Simulation summary

crystal  space group  system  experiment  theory  remark  result
AlAsIn3P3  Amm2, #38  -  -  GGA-PBEsol  -  heat of formation -0.28 eV atom⁻¹
AgCoV4  P4/mmm, #123  -  -  WC  doubtful: it includes the strain energy of another functional's geometry  heat of formation 0.07 eV atom⁻¹
As2LuO8Sc  I-4m2, #119  -  -  HSE06+BSE  doubtful  electron–hole binding energy of the lowest direct excitonic state 0.671 eV; 589 nm refractive index with excitonic contributions included 1.965
NbRu2Ta2W  Cmmm, #65  uniaxial [001] strain of +3%, laterally clamped  -  r²SCAN  -  density of states N(E) averaged over approximately E_F ± 0.2 eV 0.640 states/eV per atom; strain energy 16.36 meV/atom; longitudinal stress in uniaxial tension (+) or compression (−) 10.46 GPa
AgAu  Pmma  -  -  HSEsol  -  volume 16.9 Å^3/atom
CoCuMo  P4/nmm, #129  fixed TiMoCu cell  -  r²SCAN  -  lowest zone-centre optic mode frequency (negative when imaginary) 79.94 cm⁻¹
NRuTa  P4/nmm, #129  -  -  GGA-PBEsol  without LO-TO splitting  highest optical phonon frequency at Γ 582 cm⁻¹
CdCsP  P6_3/mmc, #194  -  -  GAM  -  harmonic average of the effective mass of holes over crystal directions 0.095 mₑ; polycrystalline shear modulus in the Voigt-Reuss-Hill approximation 16.08 GPa; Young's modulus (Voigt–Reuss–Hill average) 39.58 GPa; elastic stiffness c11 63.06 GPa; elastic stiffness c12 20.20 GPa
1T-Se2Ta  P-3m1, #164  +2% uniaxial deformation along [1-100]  -  r2SCAN+D3(BJ)  -  mean transverse strain ε_trans -0.396 %
NaPPtS4  I4/mcm, #140  P = 1.5 GPa  -  r²SCAN  -  volume 22.3 Å^3/atom
WCu5Al4  P4/mmm  on the lattice of WRu5Al4  -  HSE  -  density of states N(E) averaged over approximately E_F ± 0.2 eV 0.215 states/eV per atom
AsCo4La2P3  Amm2, #38  -  -  GGA-PBEsol  -  magnetization M 0.19 μ_B/atom
CMoNbRu  P-6m2, #187  -  -  GGA-PBEsol  -  B_0 277 GPa
BaCu4As2  Cmmm  +2.4% biaxial strain in the (100) plane  unstrained BaCu4As2 (R-3m): volume = 18.09 Å³/atom (diffraction)  GGA-PBEsol  -  volume 18.3 Å^3/atom
Al2Co3W  P4/mmm, #123  biaxial ε_∥ = -0.75%, (001) plane  -  r²SCAN  -  lattice parameter a 2.720 angstrom; c 9.428 angstrom; mass density 9.871 g/cm³; avg. NN distance r_NN 2.453 angstrom; minimum first-shell distance around Co 2.417 angstrom; distance from Co to its farthest first-shell neighbor 2.945 angstrom
BrO4P3  P4/mmm, #123  -  -  r²SCAN  -  reflectance R at λ = 589 nm 35.80 %; real part of the complex refractive index at 589 nm 3.747; k at 589 nm 0.901; real part of the complex refractive index at 193 nm 1.983; k at 193 nm 2.022
NbSe2Te2W  P3m1, #156  -  -  r2SCAN+rVV10  without LO-TO splitting  highest optical phonon frequency at Γ 293 cm⁻¹
PtS6Sn2  P-3m1, #164  -  -  HSE  -  calculated E_gap 1.61 eV
SO2  P212121  +3% shear strain between [001] and [010]  -  rVV10  -  strain energy 0.482 meV/atom; shear stress component 0.301 GPa
Sn5S2Se2Te  R3m  -1.2% biaxial strain in the (10-10) plane  -  PET-OMat-S (machine-learned potential)  -  lowest zone-centre optic mode frequency (negative when imaginary) 36.19 cm⁻¹
Be2Cd2S3Te  R3m, #160  -  -  GGA-PBEsol  doubtful  relative permittivity ε_r (electronic contribution, averaged over directions) 6.498; zero-frequency electronic refractive index (directional average) 2.549
Cd2Mn3SSe4  R3m  -  -  MACE-MPA-0 (machine-learned potential)  not the ground state  lowest zone-centre optic mode frequency (negative when imaginary) 24.45 cm⁻¹
Ba4Pd4Te3Se  Imm2  -  -  PET-OMat-S (machine-learned potential)  -  lowest zone-centre optic mode frequency (negative when imaginary) 50.72 cm⁻¹
Co3NiRu4  Im-3m, #229  fixed Co3NiMn4 cell  -  HSEsol  -  density of states N(E) averaged over approximately E_F ± 0.2 eV 0.399 states/eV per atom; spin polarization near the Fermi level -57.47 %; maximum atom-resolved spin moment 2.390 μ_B
F6FeInPb  P3m1, #156  -  -  r2SCAN-L  -  calculated E_gap 0.34 eV
KNO3  R32, #155  -  -  MS-B86bl  -  calculated E_gap 3.50 eV
BaPtBiO6  P312  -0.5% uniaxial strain along [11-20]  -  r²SCAN  without LO-TO splitting  highest optical phonon frequency at Γ 637 cm⁻¹
AlMoNTi  P-6m2, #187  -  -  MS2  -  calculated E_gap 0.00 eV
CaGa2Si2  P-3m1, #164  -  -  PET-OMat-S (machine-learned potential)  -  polycrystalline shear modulus in the Voigt-Reuss-Hill approximation 24.86 GPa; Young's modulus (Voigt–Reuss–Hill average) 64.38 GPa; elastic stiffness c11 96.16 GPa; elastic stiffness c12 28.57 GPa; elastic stiffness c13 36.44 GPa; elastic stiffness c33 76.45 GPa
Al4IrLa2Pd  Amm2, #38  -  -  PET-OMAD-S (machine-learned potential)  without LO-TO splitting  highest optical phonon frequency at Γ 345 cm⁻¹
HfLuNZr2  P4/mmm, #123  -  -  GGA-PBEsol  -  calculated E_gap 0.00 eV
I5In4Rb  I4/m, #87  ε_biax = +2.25% in the (001) plane, all other strains zero  -  PET-OMAD-S (machine-learned potential)  without LO-TO splitting  highest optical phonon frequency at Γ 114 cm⁻¹